Neutral Cu at an interstitial site in Sr6GaN5 (P6_3/mcm) (simulation box of 24 atoms) was studied in PBEsol (remark: doubtful), where its net μ_spin per cell equals 0.171 Bohr magnetons and its maximum atom-resolved spin moment equals 0.035 Bohr magnetons. FeSi-type ruthenium monosilicide (P2_13) was studied in HSE06, where its calculated widest band gap in the vicinity of the Fermi level equals 0.892 eV and its calculated HOMO-LUMO energy gap ΔE_HL equals 0.892 eV. Measurements on it find a band gap of 0.26 eV (electrical transport). ZnInGaTe4 (I-4) was studied in rSCAN, where its harmonic mean of the directional hole effective masses equals 0.242 mₑ and its mixing energy relative to ZnIn2Te4 and ZnGa2Te4 in the I-4 structure equals 3.540 meV per atom. Within PBE, the ordered In0.4Ga0.2Al0.4As (11-20) surface (R3m) (4.2 Å thin film) is found to have a surface energy γ of 0.4 J m⁻². Within PET-OMat-S (machine-learned potential), VPtNi (C2/c) is found to have an atomic volume of 13 Å3/atom. Cs3P2Br7Cl2 (Cm) was studied in PBEsol, where its formation energy per atom equals -1.2 eV atom⁻¹. PdPtTe4O10 (P-1) was studied in rVV10 (remark: doubtful), where its harmonic mean of the directional hole effective masses equals 2.385 mₑ. Within PBE, bismuth antimonide (BiSb) (R3m) is found to have an atomic volume of 34 Å3/atom.